ordered Hf$_{0.5}$Zr$_{0.5}$GeO$_{4}$ (I$\bar{4}$m2)
functional: PBEsol
lowest optical phonon at the zone centre (negative if imaginary): 97.58 cm⁻¹
mean electronic relative permittivity: 4.413
long-wavelength refractive index (mean over directions): 2.101
birefringence (extraordinary less ordinary index): 0.117

Pb$_{6}$S$_{5}$Se (C2/m), (100) in-plane biaxial strain of +3%, no out-of-plane cell relaxation
functional: PBE
calculated smallest direct gap: 0.392 eV

rutile-type zirconia (P4$_{2}$/mnm)
functional: PET-OMat-S (machine-learned potential)
remark: without LO-TO splitting
highest zone-center phonon: 745 cm⁻¹
experiment: ZrO2 (monoclinic, P21/c): highest zone-centre phonon = 757 cm⁻¹ (highest Raman-active mode, Raman spectroscopy)

Ga$_{5}$AlN$_{6}$ (Pm)
functional: PBEsol
volume: 11 Å³ per atom

half-Heusler LuNiBi, same cell size and shape as MgNiBi
functional: PBE
magnetic moment: 0.0 μB per atom

CdZnS2 (P3m1), -1.2% uniaxial strain along [1-100]
functional: HSE06@PBE
calculated smallest direct gap: 2.416 eV

B1 rubidium bromide, (001) in-plane biaxial strain of +2%, no out-of-plane cell relaxation
functional: PBE
electron effective mass: 0.38 electron masses

PbFCl-type BaFBr, ε_[110] = -1.2%, uniaxial
functional: HSE06
calculated smallest direct gap: 5.992 eV
experiment: unstrained BaFBr (P4/nmm): optical gap = 7.6 eV (excitation spectrum threshold)

NiAs-type titanium monosulfide, ε_[11$\bar{2}$0] = -1.5%, uniaxial
functional: PBE
volume: 15 Å³ per atom
experiment: unstrained TiS (P63/mmc): volume = 15.18 Å³/atom (diffraction)

InGa$_{2}$As$_{3}$ (Imm2)
functional: PBE
lattice constant a: 4.159 Å
lattice constant b: 12.49 Å
lattice constant c: 5.903 Å
density: 5.187 g/cm³
mean distance to the nearest neighbour: 2.515 Å
shortest distance from In to its first shell of neighbours: 2.644 Å

NiAg (R$\bar{3}$m)
functional: EAM (force field)
bulk modulus: 127 GPa

BaSrZrPbO6 (Pmmm)
functional: SevenNet-0 (machine-learned potential)
volume: 16 Å³ per atom

SrTiSi$_{2}$ (Pmc2$_{1}$), under 8 GPa
functional: PBEsol
longest distance from Si to its first shell of neighbours: 2.634 Å
change in volume: -12.54 %

ordered In$_{0.5}$Al$_{0.5}$Sb (P$\bar{4}$m2)
functional: PBEsol
lattice constant a: 4.484 Å
lattice constant c: 6.332 Å
density: 5.025 g/cm³
mean distance to the nearest neighbour: 2.716 Å
shortest distance from Al to its first shell of neighbours: 2.687 Å
longest distance from Al to its first shell of neighbours: 2.687 Å

tetragonal K2SnCl6 (P4/mnc), +3% uniaxial strain along [001], other dimensions held
functional: r2SCAN
energy relative to the unstrained cell: 1.117 meV/atom
uniaxial stress, positive in tension: 0.636 GPa

Zn$_{3}$Te$_{2}$S (Cmc2$_{1}$)
functional: MACE-MPA-0+D3(BJ) (machine-learned potential)
formation energy: -0.5 eV per atom

ordered W$_{0.25}$Mo$_{0.75}$S$_{0.25}$Se$_{1.75}$, two-dimensional crystal, biaxial in-plane strain ε = -2%
functional: r2SCAN
hole mass (harmonic mean over directions): 0.590 m_e
energy relative to the unstrained cell: 12.82 meV/atom
mean in-plane stress, positive in tension: -3.276 N/m

CsAuCuCl3 (Ama2)
functional: WC
volume: 26 Å³ per atom

Ni$_{2}$CuAl$_{2}$ (P3m1)
functional: PBE
volume: 13 Å³ per atom

ZnHfO$_{3}$ (R3c)
functional: PBEsol
bulk modulus: 189 GPa

tungsten ditelluride, two-dimensional crystal
functional: r2SCAN
calculated band gap: 1.1 eV

Cd2SSe (P3m1), -1.2% biaxial strain in the (0001) plane
functional: PBE0
calculated smallest direct gap: 2.076 eV

Ni$_{2}$CuSn (P4/mmm), P4/mmm site ordering, fraction of unlike pairs = 67%
functional: PET-OMat-S (machine-learned potential)
volume: 13 Å³ per atom
experiment: Ni2CuSn (Fm-3m): volume = 13.05 Å³/atom (diffraction)

HfNb5N6 (C2/m), +1.5% uniaxial strain along [100]
functional: PBE
longest distance from Hf to its first shell of neighbours: 2.237 Å
mean transverse strain: -0.506 %

SrPbSe$_{2}$ (R$\bar{3}$m)
functional: PBEsol
volume: 29 Å³ per atom

ordered NaSbTe$_{0.5}$Se$_{1.5}$ (Pm), (001) plane strained biaxially by -3%
functional: PET-OMat-S (machine-learned potential)
energy relative to the unstrained cell: 11.45 meV/atom
mean in-plane stress, positive in tension: -2.218 GPa

LiBr (Pm-3m)
functional: PBE
remark: doubtful: it includes the strain energy of another functional's geometry
energy relative to the rocksalt structure: 271.4 meV/atom

Na$_{6}$AsBi (P$\bar{6}$m2)
functional: SevenNet-0 (machine-learned potential)
lowest optical phonon at the zone centre (negative if imaginary): 39.95 cm⁻¹

ScInO$_{3}$ (Cm)
functional: SevenNet-l3i5 (machine-learned potential)
lowest optical phonon at the zone centre (negative if imaginary): 60.37 cm⁻¹

ordered PbS$_{0.25}$Se$_{0.75}$ (Pmm2)
functional: r²SCAN+rVV10
density: 8.021 g/cm³
mean distance to the nearest neighbour: 3.008 Å
lattice constant a: 4.309 Å
lattice constant b: 12.23 Å
lattice constant c: 4.313 Å
mean distance from the Pb site to its 3 nearest neighbours: 3.020 Å

SnGeSi$_{4}$O$_{12}$ (C2), (001) plane strained biaxially by -1.6%
functional: rigid-ion Morse (force field)
volume: 14 Å³ per atom

LiAg$_{3}$Cl$_{4}$ (P$\bar{4}$3m)
functional: HSE06
calculated smallest direct gap: 3.443 eV